Calculated properties

Cr3Si-type Nb3Si | HSE06 hybrid DFT | calculated energy gap: 0.0 eV [measured: band gap 0 eV (A15, a metal, no gap)]
half-Heusler LiMgP | SCAN0 | calculated energy gap: 3.1 eV [measured: band gap 2.3 eV (cubic MgAgAs type (C1b, half-Heusler), powder, 300 K, UV-Vis diffuse reflectance)]